First-principles data

| compound | space group | case | experimental value | functional | V/N [Å^3/atom] |
|---|---|---|---|---|---|
| PtNi2 | Immm | -1% uniaxial strain along [100] | - | PET-OMat-S (machine-learned potential) | 12.5 |
| monoclinic NbWTi2O8 | Cm | - | - | CHGNet 0.3.0 (machine-learned potential) | 13.5 |
| TiTaSiGe | Pmmm | (001)-plane biaxial strain: +2% | - | GGA-PBE | 16.3 |
| InGa$_{3}$Al$_{2}$N$_{6}$ | Cm | (010)-plane biaxial strain: -3% | - | GGA-PBEsol | 11.2 |
| Ti$_{3}$Sn | Fm$\bar{3}$m | - | - | r²SCAN | 17.9 |
| ordered SnSe$_{0.5}$Te$_{0.5}$ | P4/mmm | - | - | r²SCAN | 29.9 |
| Cu$_{2}$NiPbS$_{4}$ | I$\bar{4}$ | uniaxial [001] strain of +0.8% | - | GGA-PBEsol | 19.1 |
| RbBiO$_{3}$ | Pm$\bar{3}$m | - | - | PET-OMat-S (machine-learned potential) | 16.3 |
| BaMnSb2 | I4/mmm | - | volume = 31.22 Å³/atom (diffraction) | SevenNet-l3i5 (machine-learned potential) | 31.0 |
| ordered ZrBr$_{2.5}$Cl$_{1.5}$ | P1 | (010)-plane biaxial strain: -2.4% | - | PET-OMat-S+D3(BJ) (machine-learned potential) | 29.7 |
| θ-Ni$_{2}$Si | - | under an applied pressure of 10 GPa | Ni2Si (P63/mmc) at ambient pressure: volume = 10.51 Å³/atom (diffraction) | GGA-PBEsol | 10.2 |
| Au$_{10}$InBi | C2 | (100)-plane biaxial strain: -1% | - | GGA-PBEsol | 18.2 |